DFT results

r²SCAN+U gives TiVO4 (space group C2/m) a ρ of 4.42 g/cm3 and a decomposition energy ΔE<sub>d</sub> (compound minus competing phases) of 24 meV per atom. r²SCAN+rVV10 gives SbS<sub>2</sub> (space group C2/m, No. 12) a ρ of 4.30 g/cm3, a decomposition energy ΔE<sub>d</sub> (compound minus competing phases) of 7 meV per atom and a cohesive energy (E<sub>coh</sub>) of 3.24 eV/atom. r2SCAN meta-GGA predicts that Pd4Se (space group P-421c) has a rigidity modulus of 39 GPa and a Young's modulus of elasticity of 108 GPa. r2SCAN meta-GGA gives neodymium nickel silicide (NdNi4Si) (space group Cmmm, orthorhombic) a volume per atom of 13.8 Å³ per atom. r2SCAN meta-GGA gives Th<sub>6</sub>Zn<sub>3</sub>Ga<sub>2</sub>Al<sub>2</sub>Si<sub>7</sub> (space group P3m1, No. 156) a rigidity modulus of 58 GPa and a Young's modulus of elasticity of 146 GPa. r2SCAN meta-GGA predicts that Y<sub>2</sub>CoAl (space group P6<sub>3</sub>/mmc, No. 194) (remark: the magnetic order is undecided) has a net magnetic moment μ of 0.00 μB/atom. r²SCAN+U gives CsCuMo<sub>3</sub>O<sub>10</sub> (space group Pnma, No. 62) a net magnetic moment μ of 0.00 μB/atom. r2SCAN meta-GGA predicts that Th<sub>2</sub>Ir<sub>2</sub>O<sub>7</sub> (space group Fd-3m, No. 227) has a bulk modulus of 222 GPa. r²SCAN+rVV10 predicts that K<sub>2</sub>BaSiTe<sub>4</sub> (space group I-42m, No. 121) has a volume per atom of 35.8 Å³ per atom. r²SCAN+rVV10 gives the (0001) surface of ScTe<sub>2</sub> (space group P-3m1, No. 164) a work function φ of 5.99 eV. r²SCAN+rVV10 gives K3Na2In4I9 (space group I4/mmm) a rigidity modulus of 6 GPa and a Young's modulus of elasticity of 17 GPa. r2SCAN meta-GGA gives ZrCuSiAs (space group P4/nmm, No. 129) a net magnetic moment μ of 0.00 μB/atom. r²SCAN+rVV10 predicts that Bi<sub>2</sub>Se (space group P-3m1, No. 164) has a rigidity modulus of 19 GPa and a Young's modulus of elasticity of 47 GPa. r2SCAN meta-GGA predicts that NiCoO2 (space group R-3m) has a volume per atom of 9.2 Å³ per atom. r2SCAN meta-GGA gives Zr<sub>3</sub>Be<sub>2</sub>Pb<sub>2</sub>Si<sub>2</sub> (space group P-3m1, No. 164) a rigidity modulus of 58 GPa and a Young's modulus of elasticity of 144 GPa. DD-RSH-CAM with spin-orbit coupling gives LiGeSeS (space group P-1, No. 2) a calculated lowest direct band-to-band transition energy minus band gap in DD-RSH-CAM of 0.00 eV. r2SCAN meta-GGA gives monoclinic Nb6C5 (space group C2/m) a ΔH<sub>f</sub> of -0.64 eV/atom. r2SCAN meta-GGA predicts that Sr<sub>3</sub>CaHfO<sub>6</sub> (space group R-3c, No. 167) has a volume per atom of 15.2 Å³ per atom. RPBE gives the (001) surface of Co<sub>3</sub>CuGa<sub>4</sub> (space group P4/mmm, No. 123) a hydrogen adsorption energy calculated with the RPBE functional of -0.12 eV. r2SCAN meta-GGA gives the (100) surface of B<sub>5</sub>C<sub>6</sub>N<sub>5</sub> (space group Cc, No. 9) a surface energy per unit area of 0.05 J m-2. r2SCAN meta-GGA gives La<sub>8</sub>PtUTa<sub>6</sub>O<sub>32</sub> (space group P1, No. 1) a volume per atom of 13.9 Å³ per atom. r2SCAN meta-GGA gives UCo3B2 (space group P6/mmm) a ΔH<sub>f</sub> of -0.35 eV/atom. DFT (PBEsol) predicts that HfTa<sub>2</sub>B<sub>2</sub>C<sub>2</sub> (space group P-6m2, No. 187) has a bulk modulus of 305 GPa. r²SCAN+U+rVV10 gives K<sub>4</sub>W<sub>3</sub>Mo<sub>3</sub>O<sub>20</sub> (space group P2<sub>1</sub>, No. 4) a calculated min. direct gap of 3.57 eV. r²SCAN+rVV10 gives Li<sub>5</sub>Si<sub>2</sub> (space group R-3m, No. 166) a rigidity modulus of 38 GPa and a Young's modulus of elasticity of 87 GPa. G0W0@r²SCAN gives Sn<sub>2</sub>GeO<sub>6</sub> (space group P4<sub>2</sub>/mnm, No. 136) a calculated direct–fundamental quasiparticle gap difference (G₀W₀, electron–hole interaction neglected) of 0.00 eV. HSE06 hybrid DFT predicts that Li2NH (space group Pnma) has a net magnetic moment μ of 0.00 μB/atom. r2SCAN meta-GGA predicts that B2 ScRh (space group Pm-3m, No. 221) has a ΔH<sub>f</sub> of -1.08 eV/atom. Experimentally, it has a formation enthalpy of -0.9794 eV/atom (powder, direct synthesis calorimetry). r²SCAN+U predicts that BeCo<sub>35</sub>O<sub>36</sub> (space group Pm, No. 6) has a bulk modulus of 145 GPa. HSE06 hybrid DFT predicts that rocksalt barium monosulfide (space group Fm-3m, No. 225) has a calculated min. direct gap of 3.25 eV and a calculated E<sub>gap</sub> with SO coupling of 3.07 eV. Experimentally, it has a smallest direct gap of 3.94 eV (NaCl type, single crystal, 2 K, direct gap at X point) and a band gap of 3.88 eV. r2SCAN meta-GGA predicts that barium bismuth oxide (space group P2<sub>1</sub>/c, No. 14) has a bulk modulus of 74 GPa. Experiment gives BaBiO3 (C2/m) a bulk modulus of 157 GPa (high-pressure X-ray diffraction). r²SCAN+rVV10 predicts that Ag2MgSiTe4 (space group I-4) has a rigidity modulus of 14 GPa and a Young's modulus of elasticity of 37 GPa.